Simulation summary

Formula, Symmetry, Case, lab value, Functional, Calculated band gap [eV]
Ru5Ni, Pmn21, "(100) surface, 6.8 Å film", -, r2SCAN+rVV10, 0.0
Ge2Sb2Te5, P-1, "(100) surface, t_film = 10.2 Å", "bulk Ge2Sb2Te5 (phase not stated): optical gap = 0.5 eV (polycrystal, optical absorption)", PBE, 0.2
CuPt-ordered In2AsSb, -, -, "InAs0.50Sb0.50 (alloy, zinc blende, F-43m): band gap = 0.11 eV (film, 5 K, magneto-infrared transmission)", PBE+D3(BJ), 0.0
CuSnO2, P4mm, "2D sheet, 3-layer stack", -, PBE+D2, 0.0
TiSi, -, "(100) film, about 11 Å thick, with Ta for the outermost Ti", -, PBEsol, 0.0
diamond (C), -, -, band gap = 5.47 eV (diamond), HSE06@PBE, 5.3
CSi2, C2/m, "(010) surface, t_film = 8.1 Å", -, PBE, 0.0
MgCdTe2, R3m, "(11-20) surface, t_film = 13.9 Å", -, PBE0@PBE, 3.0
In2TeS, Pmn21, "(100) surface, 8.5 Å film", -, HSEsol, 1.8
SnGe3AsS2Cl, Pm, "2D sheet, 2-layer stack", -, LDA, 0.0
SiGe, P-3m1, -, "Si0.5Ge0.5 (alloy, amorphous): optical gap = 1.43 eV (film, hydrogenated a-Si,Ge:H, about 50 at.% Ge, magnetron sputtered, Tauc plot)", r²SCAN, 0.3
alpha-quartz GeO2, P3221, "(0001) surface, 9.5 Å film", "bulk GeO2 (hexagonal, quartz type, P3121): band gap = 6.6 eV", GLLB-SC, 6.5
Co3Ru, P63/mmc, "(0001) surface, 8.0 Å film", -, r²SCAN, 0.0
Sb4SeS3I4, Pm, -, -, PBE+D3(BJ), 1.4
α-quartz SiO2, P3_221, -, "band gap = 9.0 eV (quartz, approximate)", PBE0@PBE, 8.4
SiGeC2, P-4m2, -, -, LDA (VWN), 1.5
GaAlPAs, P3m1, "(11-20) surface, t_film = 3.9 Å", -, PBEsol, 1.9
Li2TaNbO6, Amm2, -, -, PBEsol, 3.4
YAl2N3, P2_1/m, "(100) surface, t_film = 11.1 Å", -, HSE06@PBE, 0.7
MgZnO2, I4_1/amd, "(001) surface, t_film = 8.5 Å", "Mg0.5Zn0.5O (alloy): band gap = 4.5 eV (film, metastable solid solution)", PBE0@PBE, 3.8
Ga2AlAsSb2, P3m1, "(11-20) surface, 6.4 Å film", -, SCAN, 0.3
Al4SbAs2P, P-42m, -, -, GW (G0W0@PBE), 1.2
W2MoSi6, C2/m, "(100) surface, t_film = 15.6 Å", -, RPBE, 0.0
CrBr3, R-3, "sheet, 2 layers", "bulk CrBr3 (R-3): optical gap = 1.48 eV (1.6 K, photoluminescence)", HSE06, 3.0